Computed values

Calculations on MnTi3Ta2 (R-3m, rhombohedral) with SevenNet-l3i5 (machine-learned potential) yield an atomic volume of 15.9 Å³ per atom.

Calculations on Al7Sb (P-6m2, hexagonal) with GGA-PBEsol yield a N(E) within ~0.2 eV of EF of 0.494 states/eV per atom.

With vdW-DF, we obtain for PtIrAl2 (I-4m2) a formation enthalpy of -0.77 eV per atom.

With HSE06+D3(BJ), we obtain for HfZrTiSeS5 (Cm) an atomic volume of 20.7 Å³ per atom.

With GGA-PBEsol, we obtain for In4Ca2SO7 (R3m, rhombohedral) a static dielectric constant ε0 of 12.1.

With r²SCAN, we obtain for SiTe2 (I-42d, tetragonal) (remark: doubtful: two programs disagree under PBEsol) a directionally averaged lattice thermal conductivity κL at 300 K of 3.008 W/m·K, a κ_lat ⊥ c at 300 K of 2.780 W/m·K, a c-axis component of the lattice thermal conductivity tensor at 300 K of 3.464 W/m·K and an average lattice thermal conductivity of the isotopically pure crystal at 300 K of 3.106 W/m·K.

With MS-PBEl, we obtain for Nb3Ta (P2/m, monoclinic) (same cell size and shape as TaMo3) a N(E) within ~0.2 eV of EF of 1.306 states/eV per atom.

In experiments on unstrained NbLiO3 (R3c), the smallest direct gap is 4.3 eV (single crystal, 298 K, direct transition). Calculations on rhombohedral NbLiO3 (R3c, rhombohedral) (+2.4% strain along [0001], no Poisson relaxation) with GW (G₀W₀@HSE06) yield a calculated lowest direct bandgap of 5.639 eV.

With PET-MAD-S 1.6 (machine-learned potential), we obtain for Al4CuIr (P4/mcc, tetragonal) (remark: without LO-TO splitting) a highest optical phonon frequency at Γ of 390 cm⁻¹.

In the lab, unstrained Ag (P63/mmc) shows a volume of 17.81 Å³/atom (diffraction). With HSE06, we obtain for hcp Ag ((11-20) plane strained biaxially by +1%) an atomic volume of 18.0 Å³ per atom.

Calculations on MoSi2-type Ti2Pd (I4/mmm) (-2.25% uniaxial strain along [100]) with PET-OMAD-S (machine-learned potential) yield a lowest zone-center optical phonon frequency (negative if imaginary) of 155.2 cm⁻¹.

With HSE06, we obtain for TeSe3O (P1, triclinic) ((010) biaxial strain, ε∥ = +2%, ε⊥ = 0) (remark: doubtful: two programs disagree under PBEsol) a minimum distance from Te to its nearest neighbors of 1.820 Å and a d_max from Te to its first coordination shell of 2.656 Å.